Crystal & experimental value & Theory & Cell volume per atom [Å³ per atom] \\
\hline
Mn2GeSe4 olivine & volume = 23.35 Å³/atom (diffraction) & r2SCAN+rVV10 & 23 \\